First-principles data

DFT (r2SCAN) predicts that Rb2Ag2F13 [#5] has a formation energy of -1.4 eV per atom. PBE+U predicts that MgMn2ReO6 [#146] has a largest atomic moment of 4.18 μB, a magnetisation of 0.10 T, a size of the spin polarisation at Fermi level of 100 % and a lead of parallel spins over the best other order of -23 meV per magnetic atom. Experiment gives AlSb (F-43m) a formation enthalpy of -50.2 kJ/mol. DFT (r2SCAN) gives cubic aluminum antimonide a formation energy of -0.3 eV per atom. DFT (PBEsol) gives K3Te7 [#65] a net magnetic moment of 0.0 μB per atom. Experiment gives Rb2MoO4 (C2/m) a volume of 20.24 Å³/atom (diffraction). DFT (r2SCAN) gives Rb2MoO4 [C2/m] a volume of 20 Å³ per atom. r2SCAN+U gives NiTcF6 [#201] a lead of parallel spins with both orders on one structure of -11.8 meV per magnetic atom, a change of the lead of parallel spins for each 1% more volume of 2.01 meV per magnetic atom, an excess volume of parallel spins over the opposed order of 1.44 %, a size of the moments with parallel spins over that in the opposed order of 1.02, a size of the change in the lead of parallel spins for 1% more volume of 2.01 meV per magnetic atom and a size of the change of volume that would bring the two orders level of 4.6 %. DFT (r2SCAN) gives CaMn2PN4 [#121] a largest atomic moment of 3.45 μB, a magnetisation of 0.00 T, a size of the spin polarisation at Fermi level of 0.0 % and a lead of parallel spins over the best other order of -135 meV per magnetic atom. DFT (PBE) predicts that RePt8Pb [#83] has a formation energy of 0.0 eV per atom. r2SCAN+U gives NiHfF6 [#225] a volume of 16 Å³ per atom. In the lab, NiCl2 (R-3m) shows a volume of 20.31 Å³/atom (diffraction). r2SCAN+U gives NiCl2 [P63mc] a volume of 21 Å³ per atom. r2SCAN+D4 predicts that LuAgOSe [#129] has a formation energy of -2.1 eV per atom. DFT (r2SCAN) predicts that Mo4TcGeB2 [I4/mcm] has a shear modulus of 120 GPa and a Young's modulus of 315 GPa. r2SCAN+U+rVV10 predicts that MnReI6 [#189] has a formation energy of -0.3 eV per atom. Experiment gives Y2NiMnO6 (P21/c) an ordered moment of 3.12 μB (for Mn, 10 K, neutron powder diffraction) and a saturation moment per atom of 0.485 μB (polycrystal, magnetisation at 5 K and 5 T). r2SCAN+U predicts that Y2NiMnO6 (YNMO) [#14] has a largest atomic moment of 2.71 μB, a magnetisation of 0.54 T and a lead of parallel spins over the best other order of 13 meV per magnetic atom. DFT (r2SCAN) gives Li4SrEuPb2 [#166] a net magnetic moment of 0.0 μB per atom. PBE force theorem gives CoMnSi2N4 [#4] (transition: Néel) a Curie-Weiss temperature by the force theorem of -1096 K, a magnon bandwidth by the force theorem of 153 meV and a magnon speed by the force theorem of 51.1 km/s. derived from G₀W₀@HSE06 predicts that TaOCl2 (tantalum oxide dichloride) [#191] (start: HSE06) has a widening of HSE06's gap by G0W0 of 1.02 eV. r2SCAN+U predicts that YMn2O4 [#10] has a density of 4.87 g/cm³ and an energy above competing phases of 29 meV/atom. hybrid DFT (HSE06) predicts that LiAgFe2Te4 [Pm] has a calculated least direct gap of 1.28 eV. hybrid DFT (HSE06) predicts that Pd(OH)2 [#164] has a calculated least direct gap of 3.02 eV. DFT (PBE) gives Ca2PN3 [#36] a net magnetic moment of 0.0 μB per atom. DFT (r2SCAN) predicts that EuPS3 [#14] has a formation energy of -1.3 eV per atom. DFT (r2SCAN) predicts that Cr3Mn2Rh [#123] has a density of 7.46 g/cm³, an energy above competing phases of 38 meV/atom, a cohesive energy of 3.91 eV/atom and a states at Fermi level of 0.20 per eV per atom. r2SCAN+U+rVV10 predicts that BeMnCl4 [#63] has a density of 2.72 g/cm³ and an energy above competing phases of 44 meV/atom.